Volume: theory against experiment

C12H32N2O20P4Sn6 (P-1). Calculations give 10.25 Å³/atom with r2SCAN+rVV10. In the lab it is 10.49 Å³/atom (110 K, diffraction).

C (Immm). Calculations give 10.28 Å³/atom with HSE06+D3 and 10.25 Å³/atom with r2SCAN+rVV10. Measurements give 10.30 Å³/atom (diffraction).

Mn3Fe2Ge3O12 (Ia-3d). Calculations give 11.08 Å³/atom with r2SCAN+U. Experiment gives 11.04 Å³/atom (diffraction).

C12H8O4N2 (P-1). Calculations give 9.481 Å³/atom with HSE06+D3(BJ), 9.06 Å³/atom with r2SCAN+rVV10 and 9.534 Å³/atom with HSE06+D3. In the lab it is 9.78 Å³/atom (298 K, diffraction).

Re3Se7Br7 (P31c). Calculations give 27.14 Å³/atom with r2SCAN+rVV10. Experiment gives 27.21 Å³/atom (diffraction).

Tl2Cu3(SeO3)6 (P-1). Calculations give 14.48 Å³/atom with r2SCAN and 14.45 Å³/atom with r2SCAN+U. Experiment gives 14.19 Å³/atom (diffraction).

Na2BaSi4 (Ima2). Calculations give 26.14 Å³/atom with HSE06, 26.31 Å³/atom with r2SCAN and 26.34 Å³/atom with PBE. In the lab it is 26.21 Å³/atom (296 K, diffraction).

C6H8CaO7 (C2/m). Calculations give 9.5 Å³/atom with r2SCAN+rVV10. Experiment gives 9.95 Å³/atom (100 K, diffraction).

laffittite (AgHgAsS3). Calculations give 23.63 Å³/atom with PBE, 22.67 Å³/atom with r2SCAN and 21.49 Å³/atom with PBEsol. In the lab it is 21.86 Å³/atom (diffraction).

BaHAsO4·H2O (Pbca). Calculations give 12.47 Å³/atom with r2SCAN. Measurements give 12.45 Å³/atom (diffraction).

beta-Rb2CO3. Calculations give 18.52 Å³/atom with r2SCAN. Experiment gives 19.13 Å³/atom (diffraction).

CaFe3O5 (Cmcm). Calculations give 10.5 Å³/atom with r2SCAN, 10.71 Å³/atom with r2SCAN+U and 10.71 Å³/atom with PBE. Experiment gives 10.62 Å³/atom (diffraction).